* Fe2CoPd in P4/mmm: EAM (force field) lowest optical phonon at the zone centre (negative if imaginary) 127.2 cm⁻¹
* InGaAsBi in Pmm2, neutral Bi vacancy, under +2.4% of biaxial strain in the (100) plane ({100} on the underlying tetragonal axes), 32-atom cell: RPBE density of states within about 0.4 eV of the Fermi level 0.195 states/eV per atom
* Si2GeSn in R3m, No. 160: GGA-PBE calculated gap between filled and empty levels 0.000 eV
* orthorhombic lithium magnesium nitride: GGA-PBEsol lattice constant a 7.151 Å, lattice constant b 3.480 Å, lattice constant c 4.989 Å [expt.: a = 7.159, b = 3.507, c = 5.014 Å (powder, on the paper's own axes)]
* Zn3SSe2 in P3m1, No. 156, (11-20) slab, 6.0 Å slab: HSE06@PBE ionization potential 6.55 eV
* In6Se5S in Cm, No. 8, two-dimensional structure, 1 ML: PET-OMat-S+D3(BJ) (machine-learned potential) cleavage energy 0.31 J/m²
* Al4PAs2Sb in R3m, No. 160: GGA-PBEsol energy of formation -0.34 eV per atom
* CrAsBr in R3m, No. 160: PW91 largest spin moment on one atom 2.537 μB
* tantalum titanium selenide TaTi2Se6 in C2/m, No. 12: r2SCAN+SOC (remark: doubtful: it includes the strain energy of another functional's geometry) energy of formation -1.18 eV per atom
* TiSi5C6 in P3m1, No. 156, neutral Si vacancy defect (site 2 of 5), 48 atoms per supercell: r²SCAN calculated widest gap near the Fermi level 0.511 eV, calculated gap between filled and empty levels 0.511 eV
* wurtzite AlAs in P63mc, (10-10) surface, 10.5 Å film: GGA-PBE surface energy 0.62 J/m²
* CsCl-type MnV: GGA-PBE density of states within about 0.4 eV of the Fermi level 0.501 states/eV per atom
* PbAs2O6 in P-31m, No. 162: GGA-PBEsol mean electronic relative permittivity 4.555, long-wavelength refractive index (mean over directions) 2.134, birefringence (extraordinary less ordinary index) -0.002 [expt.: refractive index = 2.2 (average index)]
* CaF2-type cobalt disilicide, (110) slab, 7.6 Å slab: GGA-PBE surface energy 1.70 J/m²
* Mn-Fe compound MnFe6 in C2/m, No. 12, (100) slab, 10.1 Å slab: GGA-PBE (remark: doubtful) surface energy 2.71 J/m²
* lanthanum nickel silicide LaNi2Si in R-3m, No. 166, (11-20) slab, 6.0 Å slab: r²SCAN surface energy 1.55 J/m²